Calculated properties

| compound | space group | case | functional | remark | result | experimental value |
|---|---|---|---|---|---|---|
| delta-WN | - | - | r2SCAN | without LO-TO splitting | highest phonon wavenumber at q = 0 (without LO–TO splitting) 484 1/cm | - |
| TaSi | Fm-3m, No. 225 | - | PBEsol | - | V/N 16.6 Å³/atom | - |
| ZnCdTe<sub>2</sub> | R3m, No. 160 | - | MACE-MPA-0 (machine-learned potential) | - | V/N 33.2 Å³/atom | - |
| B20 CoSi | P213 | -2% biaxial strain in the (001) plane | PET-MAD-S 1.6 (machine-learned potential) | without LO-TO splitting | highest phonon wavenumber at q = 0 (without LO–TO splitting) 465 1/cm | unstrained CoSi (B20 cubic, P213): highest zone-centre phonon 423.4 cm⁻¹ (single crystal, 40 K, inelastic neutron scattering) |
| HgZnPI | Pmm2 | - | mBJ | - | effective mass of electrons 0.24 m_0 | - |
| Mn<sub>3</sub>Co<sub>3</sub>Ni<sub>4</sub> | P4mm, No. 99 | - | MACE-MPA-0 (machine-learned potential) | without LO-TO splitting | highest phonon wavenumber at q = 0 (without LO–TO splitting) 240 1/cm | - |
| rutile VO<sub>2</sub> | P4<sub>2</sub>/mnm, No. 136 | - | LDA | - | net magnetization 0.00 Bohr magnetons per atom | - |
| WMoTe<sub>4</sub> | P-6m2, No. 187 | - | HSE06@PBE | - | theoretical E<sub>gap</sub> 1.16 eV | - |
| InGaSe<sub>2</sub> | R3m, No. 160 | - | r²SCAN+D3(BJ) | - | V/N 26.9 Å³/atom | - |
| Sn3Si3CGe5 | P3m1 | - | optB88-vdW | - | V/N 23.8 Å³/atom | - |
| SnGe<sub>2</sub>N<sub>4</sub> | R3m, No. 160 | - | HSE06@PBE | - | theoretical E<sub>gap</sub> 2.12 eV | - |
| ReAg | Pm-3m | - | PET-OMat-S (machine-learned potential) | - | V/N 15.8 Å³/atom | - |
| AgNa<sub>3</sub>O<sub>2</sub> | R-3m, No. 166 | - | AM05 | - | C<sub>11</sub> 57.93 GPa; C<sub>12</sub> 34.55 GPa; C<sub>13</sub> 29.96 GPa; C<sub>33</sub> 46.34 GPa; C<sub>44</sub> 2.67 GPa | - |
| HfNb<sub>4</sub>C<sub>2</sub>N<sub>3</sub> | R3m, No. 160 | under biaxial strain of +0.8% in the (0001) plane | PBEsol | - | V/N 11.0 Å³/atom | - |
| B3N2Sb | P-6m2 | - | LDA | - | V/N 13.4 Å³/atom | - |
| Se | Pm-3m, No. 221 | - | LDA | - | V/N 22.3 Å³/atom | Se (P21/c): volume 30.28 Å³/atom (diffraction) |